| Formula | Symmetry | System | Method | Atomic volume [Å^3/atom] | measured |
|---|---|---|---|---|---|
| chalcopyrite copper indium telluride | - | - | r2SCAN+rVV10 | 30 | volume = 29.33 Å³/atom (diffraction) |
| tetragonal CaPt2Zn2 | #139 | - | r2SCAN+rVV10 | 18 | - |
| BeSnSb2 | I-42d | no spin | r2SCAN+rVV10 | 28 | - |
| monoclinic FeSi23O48 | #5 | - | r²SCAN | 13 | - |